Computed values

At the r2SCAN level, Ba2ReO5 (space group Pnma) shows a largest atomic moment of 0.32 μB, a magnetisation of 0.00 T and a lead of parallel spins over the best other order of -33 meV per magnetic atom. At the HSE06 level, Zn2TeS (space group Cm) shows a volume of 24.1 Å³ per atom. At the r2SCAN level, Sc8O3N2 (space group C2/m) (no spin) shows a volume of 14.2 Å³ per atom. According to HSE06, hexagonal Cl2DyH (space group #194) (remark: 4f levels left out) has a theoretical band gap of 5.39 eV. At the Meep, on r2SCAN level, cubic La3Pd12Zr (space group #229) shows a wire-grid extinction ratio at 248 nm of 30.8 dB and a wire-grid transmittance at 248 nm of 48 %. At the r2SCAN+rVV10 level, monoclinic Au2HgSe3SiTe (space group #8) shows a magnetic moment of 0.00 μB per atom. According to r2SCAN+rVV10, CaBi2O6 (space group P-31m) has a formation energy of -1.54 eV per atom. According to derived from AMSET without the carriers' screening of phonons (r2SCAN's bands fitted to HSE06's, with spin-orbit coupling), and from the phonons' Boltzmann equation (r2SCAN+rVV10), orthorhombic Ba3CeSe7 (space group #44) has a peak figure of merit with electrons at 300 K for the calculated lattice of 0.0171. At the r2SCAN level, Pt7Ga (space group Fm-3m) shows a magnetic moment of 0.00 μB per atom. At the phonons at Γ and the response to a field (r2SCAN) level, triclinic Ag2HgS3SnTe (space group #1) (temperature: 600, bands: hse06, carriers: holes, doping: 19) shows a static permittivity, as AMSET was given it of 15.1 and a polar phonon's effective energy of 16 meV. According to r2SCAN, orthorhombic CaCu2O2(103) surface (space group #62) (remark: perhaps lowered by a distortion) has a surface energy of 0.99 J/m². At the r2SCAN level, orthorhombic B4Co5Mg2 (space group #69) shows a bulk modulus of 183 GPa. According to r2SCAN, rhombohedral PrTe2Tl (space group #166) has a shear modulus of 19 GPa and a Young's modulus of 47 GPa. According to r2SCAN, averaged at 300 K, over all directions, GeSi3O8 (space group P3221) has a mean hole mass of 11.58 mₑ. According to DD-RSH-CAM with spin-orbit coupling, beta-NaFeO2-type GaLiS2 has a theoretical excess of the least direct gap over the band gap by DD-RSH-CAM of 0.00 eV. According to HSE06, orthorhombic AsInSe (space group #55) has a theoretical band gap of 1.24 eV. According to r2SCAN, orthorhombic AlC4Ta6 (space group #63) has a volume of 12.8 Å³ per atom. According to PBE0, orthorhombic AlAsO3 (space group #62) has a theoretical least direct gap of 5.75 eV, a density of 5.08 g/cm³ and an energy above competing phases of 275 meV/atom. At the r2SCAN+rVV10 level, orthorhombic In5Sb3SnTe (space group #20) shows a bulk modulus of 43 GPa. In experiments on In0.25Ga0.75N (alloy, P63mc), the band gap is 2.55 eV (film, 105 nm, 295 K, optical transmission). According to HSE06, monoclinic ordered In0.25Ga0.75N (space group #8) has a theoretical least direct gap of 2.18 eV and a theoretical band gap with spin-orbit coupling of 2.18 eV. At the r2SCAN level, hexagonal C2CoTa4 (space group #194) shows a volume of 13.6 Å³ per atom. At the Boltzmann equation in the hybrid HSE06, with Nb's mass set to 50.9 level, trigonal Mg4Nb2O9 (space group #165) (temperature: 300, mass of: Nb, mass: 50.9) shows a share of the lattice thermal conductivity that is tunnelling between modes at 300 K by the Boltzmann equation in HSE06, with one element's mass changed of 9.86 %, a share of the heat-carrying phonons' scattering that is by four-phonon collisions at 300 K by the Boltzmann equation in HSE06, with one element's mass changed of 5.4 %, a free path beyond which half of the heat is carried at 300 K by the Boltzmann equation in HSE06, with one element's mass changed of 31.5 nm, a lattice thermal conductivity along a at 300 K by the Boltzmann equation in HSE06, with one element's mass changed of 7.71 W/(m K), a lattice thermal conductivity along b at 300 K by the Boltzmann equation in HSE06, with one element's mass changed of 7.71 W/(m K) and a lattice thermal conductivity along c at 300 K by the Boltzmann equation in HSE06, with one element's mass changed of 8.11 W/(m K). According to HSE06, Ge2MgO7Sr2 melilite has a theoretical band gap of 5.49 eV. According to r2SCAN, trigonal Al3CuRu2 (space group #164) has a ratio of the second-greatest to the greatest of the three principal plasma energies of 1, a share of sunlight that a flat surface absorbs of 45 %, a transmittance of daylight through a film 200 nm thick of 0.00 %, a plasmonic quality −ε1/ε2 at 555 nm of 0.07, a reflectance at 555 nm of 52 % and a contrast of the reflectance between polarisations at 555 nm of 0 points.